Simulation summary

Formula, Symmetry, System, Theory, Calculated smallest direct gap [eV], observed
ZnSiN2, "R3m, #160", under uniaxial strain of -1.5% in the [11-20] direction, GLLB-SC, 1.833, -
CuAu-I Ga0.5Al0.5As, -, -, DFT (PBEsol), 0.997, -
ScAlN2, P4/mmm, -, GW (G₀W₀@PBE), 1.817, -
GeS, R3m, -, GW (G₀W₀@LDA), 0.468, "GeS (Pnma): smallest direct gap = 1.6 eV (single crystal, room-temperature absorption)"